Simulation summary

Compound, Symmetry, Case, Theory, Remark, Calculated least direct gap [eV], experimental value
perovskite RbMnF3, Pm-3m, -, DFT-PBEsol, -, 2.78, -
Ba2SmInSe5, Cmc21, -, vdW-DF2, 4f levels left out, 0.81, -
Bi2Hg3S2Cl8, C2/m, on the r2SCAN+rVV10 structure, DD-r2SCANH with spin-orbit coupling, -, 4.05, "optical gap 3.26 eV (at an unstated temperature, by optical measurement)"
orthorhombic zinc germanium nitride, -, geometry: r2SCAN, r2SCAN0, -, 4.23, band gap 3.2 eV
phase II cesium nitrate, -, -, HSE06+D3, -, 5.60, -
CoTiO3 (cobalt titanate), "R-3, #148", -, r2SCAN+U, -, 2.90, -
rock-salt silver bromide, "Fm-3m, #225", geometry: r2SCAN, DD-r2SCANH with spin-orbit coupling, -, 4.28, "AgBr (phase not stated): smallest direct gap 4.44 eV (4.2 K, exciton peak plus binding energy, optical absorption)"
CdCl2-type NiI2, R-3m, -, DFT-r2SCAN, -, 1.38, "NiI2 (P-3m1): band gap 2.3 eV (film, 1 layer, scanning tunnelling spectroscopy)"
alpha-iron tetraphosphide, -, geometry: r2SCAN, DD-r2SCANH, -, 1.72, "band gap 0.32 eV (monoclinic, 300 K, thermal gap, twice the resistivity activation energy, resistivity vs temperature)"
chalcopyrite ZnSiAs2, I-42d, -, DFT-HSE06, -, 1.78, "smallest direct gap 2.13 eV (chalcopyrite, 300 K, A transition, pseudodirect material)"
KAg2SbS4, "I-42m, #121", -, vdW-DF-cx, -, 0.92, -
orthorhombic zinc silicon nitride, -, geometry: r2SCAN, CAM-B3LYP, -, 8.44, -
NaAl11O17 (sodium beta-alumina), "P6_3/mmc, #194", -, r2SCAN0, -, 7.78, band gap 6.0 eV (β-alumina)
Tl3AsS4, Pnma, -, HSEsol, -, 2.27, band gap 1.8 eV
Tl-2212 (Tl-2212), -, -, r2SCAN0, -, 2.67, -
chalcopyrite copper gallium sulfide, "I-42d, #122", -, HSE06+D3, -, 2.34, "band gap 2.4 eV (chalcopyrite, direct)"